Calculated properties

ruthenium metal (Ru) in Im-3m / PBE / cell volume per atom: 14.3 Å^3/atom [expt.: Ru (P63/mmc): volume 13.55 Å³/atom (diffraction)]
ordered Ga0.6Al0.4P0.8As0.2 in Cm / LDA / harmonic mean of the directional hole effective masses: 0.246 m_0
Sr2V3O9 in Cc / PBE+U / a: 7.662 angstrom / unit cell dimension b: 16.50 angstrom / lattice parameter c: 7.088 angstrom / angle between the a and c axes of the conventional cell: 120.0 deg
silicon dioxide (SiO2) in C2221 / PBE / θD from elastic constants: 468.6 K [expt.: SiO2 (amorphous): Debye temperature 494 K (from elastic constants, calculated from average sound velocity)]